Compound  Space group  Theory  Result  observed
hexagonal Sr2LaCu6  #191  r2SCAN meta-GGA  plasma frequency 4.39 eV; r.m.s. Fermi speed 5.19 ×10⁵ m/s; resistivity–mean free path product (ρλ) 14.7 ×10⁻¹⁶ Ω m²; plasma frequency along the direction where it is lowest 3.81 eV; largest intraband plasma frequency 4.65 eV; ρλ along the most favorable axis 13.9 ×10⁻¹⁶ Ω m²  -
tetragonal Zr2Nb2Pt  #139  r2SCAN meta-GGA  ε″ (interband, 3 eV) 14; ε″ (interband, 5 eV) 16  -
triclinic Tl2CuI2F2  #2  r2SCAN+rVV10  conduction-band effective mass along the [110] axis 1.3 m_0; effective mass m_n* for electrons 9° away from [1−1−1] 4.9 m_0; effective mass m_n* for electrons 7° away from [101] 17 m_0  -
monoclinic ordered Rb0.5K0.5SbS2  #5  r2SCAN+rVV10  hole eff. mass (2° from [10−1]) 0.73 m_0; m*_h,b 1.1 m_0; hole eff. mass (20° from [101]) 2.6 m_0  -
SrPd4Sn4  I4/m  r2SCAN meta-GGA  enthalpy of formation -0.54 eV/atom  -
trigonal ordered Hf0.5Zr1.5SnN  #156  r2SCAN meta-GGA  average volume per atom 17.1 Å³ per atom  -
orthorhombic YMg4Ni  #51  r2SCAN meta-GGA  Y 4d partial density of states at the Fermi level per eV per Y atom 1.15; Ni 3d partial density of states at the Fermi level per eV per Ni atom 0.45  -
trigonal La2Pd3PtSn2  #156  HSE06 hybrid DFT  calculated E_g 0.00 eV  -
Y6Au5Sn  Cmmm  r2SCAN meta-GGA  real part of the dielectric constant at a wavelength of 633 nm -1.1; dielectric loss factor ε″ at 633 nm wavelength 11  -
tetragonal FrPbSn  #129  r2SCAN meta-GGA  mean atoms-in-molecules (AIM) basin volume for Fr 49.5 Å3; mean atoms-in-molecules (AIM) basin volume for Pb 34.6 Å3; mean atoms-in-molecules (AIM) basin volume for Sn 45.0 Å3  -
trigonal TlScGeBr6  #149  r2SCAN+rVV10 shifted to the HSE06 gap  E_onset (direct absorption, α = 1/μm) 3.62 eV; calculated absorption threshold measured from the band-gap energy 0.15 eV; E_onset (direct absorption, α = 10/μm) 3.69 eV; direct optical absorption coefficient α at λ = 589 nm 0.00 per μm; maximum theoretical PV efficiency for a 0.5-micrometer-thick absorber (direct absorption only) 0.8 %  -
BaCaTe2  R-3m  r2SCAN+rVV10  incompressibility 37 GPa  -
tetragonal Mg2IrAg2  #139  r2SCAN meta-GGA  mean Bader charge on magnesium atoms 1.60 e; mean Bader charge on iridium atoms -2.14 e; mean Bader charge on silver atoms -0.53 e  -
tetragonal Th3Ni2B2C3  #139  r2SCAN meta-GGA  lightness in the CIE L*a*b* color space 72; CIE a* -2; color parameter b* 0.00; C* (CIELAB color) 2  -
orthorhombic PTeCl9  #46  r2SCAN+rVV10  average volume per atom 27.6 Å³ per atom  volume = 28.65 Å³/atom (diffraction)
monoclinic CaSn(PO4)2  #15  r2SCAN meta-GGA  B/G ratio 1.59; longitudinal acoustic velocity 6.07 km s⁻¹; v_t 3.55 km s⁻¹; average sound speed v_avg 3.94 km s⁻¹; Debye temperature (Θ_D) 505 K; minimum lattice thermal conductivity κ_min 1.4 W/m·K  -